First-principles data

formula	space group	system	theory	cell volume per atom [Å³/atom]	expt.
Sn₃TiS₃Se₅	P3m1, no. 156	+0.5% biaxial strain in the (0001) plane	PBE+D3(BJ)	23.5	-
4H-Ge	P63/mmc	-1.5% biaxial strain in the (10-10) plane	Tersoff (force field)	22.1	unstrained Ge (Fd-3m): volume = 22.63 Å³/atom (298 K, diffraction)
AlGaAsSb	R3m, no. 160	at 1 GPa	GGA-PBE	26.2	-
MgCd3Zn2Te6	P3m1	-	SevenNet-l3i5+D3(BJ) (machine-learned potential)	32.3	-
SiSn	Cm	-	GGA-PBEsol	26.8	-
ordered Ga₀.₇₅Al₀.₂₅P	Pmm2, no. 25	-	PBE+D3(BJ)	20.6	-
W₃HfSe₈	P1, no. 1	-	MACE-MPA-0 (machine-learned potential)	20.3	-
Cd₃SSe₂	Cm, no. 8	-	SevenNet-0 (machine-learned potential)	28.7	-
CuNi₃	I4/mmm, no. 139	+1.5% uniaxial strain along [110]	SevenNet-l3i5 (machine-learned potential)	11.0	-
PVSe₄	P6̄m2, no. 187	-	PBE+D3(BJ)	19.9	-
TaZrYLu	Pmm2, no. 25	-	SevenNet-l3i5 (machine-learned potential)	24.8	-
ordered Sn₀.₂₅Ge₀.₇₅Te	C2/m, no. 12	-1.6% uniaxial strain along [001]	PET-MAD-S 1.6 (machine-learned potential)	27.9	-
L10 CuAu	P4/mmm, no. 123	-	GGA-PBE	15.0	volume = 14.39 Å³/atom (diffraction)
W4AlNi	R-3m	-	GGA-PBEsol	16.7	-
CuAl	Pm3̄m, no. 221	-	GGA-PBE	13.4	CuAl (C2/m): volume = 14.03 Å³/atom (diffraction)
KRb3Ni2O4	Amm2	-1.2% biaxial strain in the (001) plane	GGA-PBE	22.6	-
TiSi₂O₆	C2, no. 5	+0.75% biaxial strain in the (001) plane	rigid-ion Morse (force field)	14.6	-
LuYSi₂O₇	C2/m, no. 12	-	GGA-PBEsol	12.8	-
Zn₃CSe	Pmmm, no. 47	-	LDA	15.2	-
YGaScN3	Cm	-	PET-OMAD-S (machine-learned potential)	14.1	-
TiSiC₂	P6₃mc, no. 186	-	GGA-PBEsol	11.6	-
Ga₃Mn₆MgAs₃	P6̄m2, no. 187	-	GGA-PBE	14.6	-
VBiTe₄	P2/m, no. 10	-3.6% biaxial strain in the (001) plane	GGA-PBEsol	27.3	-
ordered Sc₀.₆In₀.₄N	I4/mmm, no. 139	-	GGA-PBEsol	11.8	-